Simulation summary

According to PET-OMat-S (machine-learned potential), Al2Ga2Ca2Se3S5 (P1) has a bulk modulus of 48 GPa. At the PET-OMAD-S (machine-learned potential) level, Ba4SbSe2Br (I4/mmm) shows a bulk modulus of 31 GPa. According to DFT-PBEsol, Na2Tl3Br5 (C2/m) has a bulk modulus of 19 GPa. According to PET-OMat-S (machine-learned potential), MgCaBa2N8 (C2) has a bulk modulus of 42 GPa. According to DFT-PBEsol, 2H-Si has a bulk modulus of 94 GPa. Experimentally, Si (diamond, Fd-3m) has a bulk modulus of 98.8 GPa. According to DFT-r2SCAN, Cu3YP (I4mm) has a bulk modulus of 124 GPa. According to PET-OMAD-S (machine-learned potential), GaAlPBi (P-4m2) has a bulk modulus of 56 GPa. At the AM05 level, LiCsSO4 (F-43m) shows a bulk modulus of 37 GPa. At the MACE-MPA-0 (machine-learned potential) level, TiHfPb2O6 (Cm) shows a bulk modulus of 106 GPa. According to PET-MAD-S 1.6+D3(BJ) (machine-learned potential), LaSc2H3At6 (Cm) has a bulk modulus of 30 GPa. At the PET-MAD-S 1.6+D3(BJ) (machine-learned potential) level, Ga2In2STeSe2 (Pm) shows a bulk modulus of 27 GPa. At the MACE-MPA-0 (machine-learned potential) level, Ti3Nb2HfN6 (P312) shows a bulk modulus of 293 GPa. According to SevenNet-l3i5+D3(BJ) (machine-learned potential), BiSbNb2O8 (P-1) has a bulk modulus of 69 GPa. According to DFT-PBEsol, Mg3PCl3 (Pm) has a bulk modulus of 17 GPa. According to DFT-r2SCAN, low cristobalite (SiO2) has a bulk modulus of 14 GPa. When it is measured, the bulk modulus is 16.4 GPa (Hill average of Brillouin-scattering elastic constants). At the DFT-PBEsol level, Ga4AlN5 (I-4) shows a bulk modulus of 191 GPa.